Calculated properties

RPBE//rev-vdW-DF2 run on NbCl5(a) + Si(a) → NbCl4(a) + SiCl(a) on NbSi2(10-12) (Si-terminated) (remark: the saddle has no imaginary mode on a rigid slab) finished: energy barrier measured from the isolated adsorbed reactants = 1.40 eV
transition-state theory on r2SCAN+rVV10 run on amorphous Al2O3 with 7.2 OH/nm², reaction O-H* + MoF6 → O-MoF5* + HF at a full inhibitor layer of acetic acid (bound by AcOH + OH* → C2H3O2* + H2O; 5.4 per nm²), A = 1.11 nm², P = 10 Pa (remark: not checked against measurements; from a constrained structure, not a true saddle; one patch of a glass that a learned potential made; the constraint may raise the top; the reference layer relaxed to a lower form; the slab has a lower form; the true top may be higher; with estimated vibrations) finished: log10(net TOF / s⁻¹) at 250 °C, without competing reactions = -23.0, log10(net TOF / s⁻¹) at 400 °C, without competing reactions = -18.2, log10(net TOF / s⁻¹) at 550 °C, without competing reactions = -15.0
RPBE run on Mo (molybdenum) (space group Im-3m, no. 229), Ni solute–vacancy exchange jump into a neighboring Mo site, hop length 2.73 Å, hop vector (0.5, 0.5, 0.5) in units of the lattice vectors a, b, c (remark: not checked against measurements) finished: saddle-point energy relative to the initial state = 0.61 eV
scalar-relativistic r2SCAN run on an isolated pair of neutral Cd and Bi atoms, lowest electronic state found, positive if the Bi end is positive finished: μ at 2.6 Å separation = 0.32 D, μ at 2.8 Å separation = 0.09 D
hybrid DFT (HSE06) run on oxygen interstitial close to the amorphous SiO2/amorphous InGaZnO4 interface, amorphous SiO2 layer, 1.6 Å away from interface 2, bonded to 2 oxygen when the charge is +2 and to 2 silicon when it is -2 (remark: one site in one model; not converged with the cell's size; its depth differs with its charge; this method missed its lab check) finished: effective correlation energy U for defect charge q = +1 = 0.22 eV
DFT (PBEsol) run on Fe (elemental iron) (space group Im-3m, no. 229), tensile axis ∥ [111], all other σij = 0 finished: transverse strain along [1-10] at 15% tensile strain = -3.2 %, transverse strain along [1-10] at 17.5% tensile strain = -3.7 %, transverse strain along [1-10] at 20% tensile strain = -4.1 %, transverse strain along [1-10] at 22.5% tensile strain = -4.5 %
r2SCAN+rVV10//rev-vdW-DF2 run on the reaction HCOOH* → COOH* + H* on Rh(111) precovered with 6.0 Cl per nm², 1.01 nm² cell (remark: not checked against measurements; the slab's lower magnetic state isn't used) finished: ΔE of reaction with adsorbates at infinite separation = -0.35 eV
r2SCAN ΔSCF run on Si (elemental silicon), substitutional Bi atom complexed with interstitial N (Bi_Si–N_i), charge +2, atom: Bi with 4 Si at 2.64 to 2.77 Å, part of the defect (remark: such values missed their lab check, which had only other elements; one k-point can split like atoms by about 0.3 eV; the frozen core may make Bi's shifts too large; less sure, as charge may have moved towards the hole) finished: Bi 4f core-level shift with respect to Bi_Si in the +1 charge state = 0.24 eV, core-hole screening contribution to the Bi 4f binding-energy shift with respect to substitutional Bi_Si with charge +1 = -0.09 eV
r2SCAN+rVV10 run on the 180° domain wall on (11-20) in wurtzite ZnS, the armchair inversion boundary, at -2% biaxial strain across the polar axis (remark: this method missed its lab check) finished: domain-wall expansion (wall-normal) = 10 pm
DD-RSH-CAM run on gallium aluminum nitride (GaAl7N8) (space group Cm, no. 8), Be on the Ga site (BeGa), ordered alloy (remark: this method missed its lab check on levels) finished: photoluminescence linewidth at 300 K for recombination of a conduction-band electron with the defect in charge state 0 = 0.73 eV
transition-state theory on HSE06-D3(BJ)//r2SCAN+rVV10 run on clean AlN(10-10), etch step *NH + HBr(g) → Br (on 1 Al) + *NH-H (HBr splitting its H-Br bond; once the site has reacted with 1 HBr), cell area 0.93 nm² (remark: not checked against measurements) finished: common logarithm of the rate coefficient in s⁻¹ for crossing the barrier from the adsorbed state at 25 °C = 7.0, common logarithm of the rate coefficient in s⁻¹ for crossing the barrier from the adsorbed state at 250 °C = 9.3, common logarithm of the rate coefficient in s⁻¹ for crossing the barrier from the adsorbed state at 600 °C = 10.5
r2SCAN+rVV10 run on clean Ru(0001), reaction [C5H14NSi]* + Ta(NtBu)(NMe2)3 → NMe2* + [C5H14NSi]Ta(NtBu)(NMe2)2* (Ta(NtBu)(NMe2)3 = (tert-butylimido)tris(dimethylamido)tantalum) at a full inhibitor layer of (dimethylamino)trimethylsilane (bound by SiMe3(NMe2) → SiC5H14N* + ½ H2; 1.9 per nm²), surface cell area 1.57 nm² (remark: not checked against measurements; from a constrained structure, not a true saddle) finished: ΔE‡ relative to the separated reactants = 2.39 eV, transition-state energy relative to the adsorbed state = 2.72 eV
DFT (r2SCAN) run on CoSi2 (cobalt disilicide) (space group Fm-3m, no. 225), freestanding 1.84-nm-thick (111)-oriented thin film, 18 atomic planes, both surfaces ending in Si 0.77 Å above the adjacent Co plane as cut, ordered N overlayer adsorbed on the upper surface at a coverage of 8.2 atoms nm⁻² (remark: this method missed its lab check on elements' work functions; the adsorbed layer is unstable against desorbing as molecules) finished: work function Φ averaged over both faces = 5.15 eV
rev-vdW-DF2//r2SCAN+rVV10 run on methylated amorphous SiO2 with 2.8 × 10¹⁴ Si-CH3/cm² and 1.4 × 10¹⁴ OH/cm² (SiOCH model), tricarbonyl(trimethylenemethane)ruthenium adsorbed on a full inhibitor layer of butanoic acid (bound by nPrCOOH + OH* → C4H7O2* + H2O; 0.7 per nm²), surface cell area 1.45 nm² (remark: not checked against measurements; one patch of a glass that a learned potential made; the slab may have a lower form) finished: E_ads of the molecule (negative = bound) = -0.48 eV
DFT (r2SCAN) run on amorphous In-Zn oxide (In:Zn = 5:1), O atom (bonded to 3 In and 1 Zn; 3.88 Å from the defect) at an O vacancy holding two H (charge +2; as one H on metal and a hydroxyl; the missing O was bonded to 4 In and 1 Zn; nearest metals Zn at 2.0 Å, In at 2.3 Å, In at 2.6 Å, In at 2.7 Å and In at 2.8 Å) (remark: not checked against measurements; a learned potential made the glass; without the cell's charged background, about 0.2 eV higher per unit of positive charge; with the core hole its sign may differ) finished: O 1s XPS binding energy shift (initial-state approximation) referenced to the mean of all O sites in the defect-free film = 0.46 eV, O 1s BE shift (initial state only, same atom, defective minus pristine) = 0.13 eV
r2SCAN+rVV10 run on a free-standing (011) film of 8 cation layers cut from polar orthorhombic (Pca21) ZrO2, polar axis c, 1×2 cell, with 1 × (OH⁻ added on the positive face and H⁺ added on the negative face) per 76 Å² cell (remark: not checked against measurements; sensitive to the arrangement of H; the k-mesh can miss a band edge) finished: EA (bulk band edge, positive polar face) = 2.25 eV, EA (bulk band edge, negative polar face) = 2.34 eV
PBE0-D3(BJ) run on gas-phase reaction SiH2Cl2 → SiH2Cl + Cl finished: R(Si-Cl_LG) in the reactant, LG = leaving group = 2.041 Å, sum of Wiberg-Mayer bond orders to the leaving ligand = 0.91, relaxed force constant of the dissociating bond = 292 N/m, net charge on the dissociating ligand in the undissociated reactant from Bader analysis = -0.76 e, electronic bond dissociation energy without fragment relaxation = 460 kJ mol⁻¹
dielectric-dependent range-separated hybrid r2SCAN run on Mn_Zr in free-standing monolayer 1T-ZrS2 (remark: one charge is never the lowest in HSE06 (negative U); such values missed their lab check) finished: (+/2+) thermodynamic transition level above the valence band edge = 0.76 eV, (+/2+) thermodynamic transition level below the conduction band edge = 2.09 eV, charge-state transition energy E(+2/+1) on the absolute vacuum scale = -6.74 eV
B3LYP-D4/C-PCM run on Si-Si scission by OH⁻(aq) (Si model cluster: SiH(SiH3)F-SiH3), plus 3 explicit H2O, etchant conc. 1 M, proceeding associatively (remark: this method missed its lab check; rough, as its top isn't a saddle) finished: Gibbs free energy increase at 25 °C between the two points that define the ωB97M-V barrier = 38.6 kJ mol⁻¹
LAK run on F on O's site in a stack of orthorhombic Hf0.5Zr0.5O2 between W(001) electrodes with 6.0 more O per nm², d = 1.9 Å from the electrode's outermost plane, interface 2, 1 Hf + 2 W coordination, 7.5×10¹³ cm^-2 (remark: one site in one model; only its sign was checked against measurements) finished: shift in electron barrier height (positive if the EWF increases) = -0.05 eV
rev-vdW-DF2 run on reaction SiI* → I* + Si* on Si/Ti-terminated C54-TiSi2(131) (axes a < b < c) finished: silicon-iodine distance in the activated complex (bond being broken) = 3.19 Å, imaginary frequency of the transition state (magnitude, rigid slab) = 106 cm⁻¹, Bader charge on the adsorbate in the transition state (net) = -0.45 e, zero-point energy contribution to the forward activation barrier = -0.02 eV
r2SCAN + Boltzmann transport with a constant mean free path run on La3Pt3Bi4 (space group I-43d), r2SCAN structure (remark: this method missed its lab check; without dispersion, so weakly bound layers or chains may lie too far apart) finished: 295 K Hall concentration (unsigned, from the mean Hall coefficient) = 0.989 ×10²² cm⁻³, Hall mobility per nanometre of carrier mean free path (T = 295 K) = 1.62 cm2/V·s
HISS run on interstitial oxygen in amorphous InGaZnO4, site where the defect of charge 0 relaxes into a peroxide species, one O with Ga and In neighbors at 1.84 and 2.18 Å, its partner with Zn neighbors at 1.98 and 2.02 Å (remark: a learned potential made the glass; not checked against measurements, and a related check on crystals missed; a single hole may be bound too weakly; one site in one model) finished: effective electron–electron correlation energy U = -0.87 eV
rev-vdW-DF2//r2SCAN+rVV10 run on Ir(111) with 1.0 F per nm² on its terrace, etch step *IrF3 + *F → IrF4(g) (the Ir is an adatom, and takes F from the terrace), 1.02 nm² cell (remark: not checked against measurements; a higher saddle may lie on the way; a structure isn't fully relaxed) finished: energy barrier = 0.81 eV, activation energy of the reverse reaction, measured from the adsorbed products = 0.26 eV
ωB97M-V//PBE0-D3(BJ) run on gas-phase reaction GaH2(NHtBu) → GaH2(NH2) + Me2C=CH2 (remark: not checked against measurements) finished: molar enthalpy of reaction, Δ_rH_m, at 298 K = 60.5 kJ mol⁻¹, reaction Gibbs energy, ΔrG, at T = 298 K and p = 1 bar = 9 kJ mol⁻¹, reaction Gibbs energy, ΔrG, at T = 500 K and p = 1 bar = -28 kJ mol⁻¹, reaction Gibbs energy, ΔrG, at T = 700 K and p = 1 bar = -63 kJ mol⁻¹
HSE06-D3//r2SCAN+rVV10 run on PCl3 adsorbed on hydroxylated monoclinic HfO2(-111), with 2.3 terminal OH and 2.3 bridging OH per nm², coverage 0.76 per nm², reacted: split into PCl2 (on Hf and O) and Cl (on Hf), 1 P-Cl bond opened (remark: not checked against measurements; other products may be lower) finished: reactive adsorption energy relative to the gas-phase molecule (negative = exothermic) = -2.85 eV
a collision-limit estimate on CCSD(T)//PBE0-D3(BJ) run on gas-phase reaction Sc(NEtMe)3 → Sc(NEtMe)2 + NEtMe (remark: not checked against measurements) finished: upper bound on log10(k∞/s⁻¹) at 200 °C = -21.4, upper bound on log10(k∞/s⁻¹) at 300 °C = -14.0, upper bound on log10(k∞/s⁻¹) at 400 °C = -8.9
DFT (r2SCAN) run on intermetallic VRh3 (space group Pm-3m, no. 221) finished: unit-cell edge length a = 3.774 Å [measured: a = 3.784 Å (diffraction)]
r2SCAN+rVV10 on rescaled rev-vdW-DF2 geometries run on single Ti-for-Al substitution in the surface plane of NiAl(110) with mixed Al/Ni termination (remark: the same calculation in rev-vdW-DF2 missed its lab check on pure metals) finished: substitution energy of Ti for Al relative to bulk Ti and bulk Al = 0.52 eV, segregation energy E_seg with respect to the same type of site at a depth of 4.2 Å (negative if this site is favoured) = 0.03 eV
optB88-vdW//rev-vdW-DF2 run on the reaction SiH2N(C(CH3)(NCH3))(CH3)* → Me-amd* + SiH2* on Si-terminated NiSi2(111), Me-amd: N,N'-dimethylacetamidinate (remark: the same calculation in rev-vdW-DF2 missed its lab check) finished: activation energy (Ea) relative to the adsorbed reactant state = 0.71 eV
HSE06-D3(BJ) on r2SCAN+rVV10 geometries run on one H2 molecule on free-standing monolayer 1H-MoS2 with one S vacancy in the upper face (remark: r2SCAN+rVV10 missed its lab check on the few such cases measured; one such state, which may not be the lowest) finished: energy relative to the free gas (dissociated and chemisorbed) = -0.515 eV
r2SCAN with HSE06 band edges run on c-boron monoarsenide, Ta on the B site (TaB), growth conditions chosen to minimise the dopant's formation energy, chemical potentials of -1.83 eV (Ta) and -0.24 eV (B) referenced to the elements (remark: not checked against measurements) finished: E_form at the VBM (q = +2) = 5.65 eV, E_form at the VBM (q = +1) = 5.84 eV, E_form at the VBM (q = 0) = 6.61 eV, E_form at the VBM (q = -1) = 7.89 eV, E_form at the VBM (q = -2) = 9.71 eV, formation energy (EF = Eg/2) = 6.61 eV